Simulation summary

According to PBEsol+D3(BJ), a (100)-oriented surface of AuRbS (space group Cmcm) (16.5 Å film) has an electron affinity of 2.40 eV.

According to PBE+D3(BJ), a free-standing 2D crystal of Bi₃SbSeTe₅ (space group Cm) (2 layers) has an electron effective mass of 0.10 electron masses.

At the optB88-vdW level, a neutral B antisite on the S site (BS) (site 1 of 4) in BaB₂S₄ (space group Cc) (28-atom cell) shows a net spin moment of the cell of 1 μB and a largest spin moment on one atom of 0.553 μB.

At the rev-vdW-DF2 level, a neutral Ba vacancy in Ba2SrTi3O9 (space group Pm) (30-atom cell) (remark: doubtful: the moment doesn't fit the electron count, so bands are partly filled on this k-mesh) shows a net spin moment of the cell of 0.565 μB and a largest spin moment on one atom of 0.038 μB.

According to r2SCAN, a (0001)-oriented surface of AlVO₃ (space group R3̄) (13.6 Å film) (remark: doubtful: it includes the strain energy of another functional's geometry) has a surface energy of 1.89 J/m².

At the vdW-DF level, the (100) surface of TaWN2 (space group Imm2) (4.4 Å film) shows a work function of 3.89 eV.

According to r2SCAN, a neutral Te antisite on the Hg site (TeHg) in ordered Cd₀.₅Hg₀.₅Se₀.₅Te₀.₅ (space group Pmm2) (32-atom cell) has a mean outward shift of the defect site's first shell of neighbours of 0.095 Å and a largest shift of a host atom of 0.454 Å.

At the PBE level, the (111) surface of SrH2 (space group Fm-3m) (10.2 Å film) shows an ionization energy of 4.17 eV.

According to PBE+D3(BJ), SrCa4S5 (space group R-3m) has a computed widest gap near the Fermi level of 2.363 eV and a computed gap between filled and empty levels of 2.363 eV.

According to WC, a (0001)-oriented surface of hcp Ni (4.0 Å film) has a magnetic moment of 0.70 μB per atom.

At the PET-MAD-S 1.6 (machine-learned potential) level, MgCdSTe (space group P3m1) shows a volume of 29.0 Å³ per atom.

According to PW91, cotunnite-type PbF₂ has a computed smallest direct gap of 4.563 eV. In experiments on PbF2 (Fm-3m), the band gap is 5.84 eV (298 K, reflectance).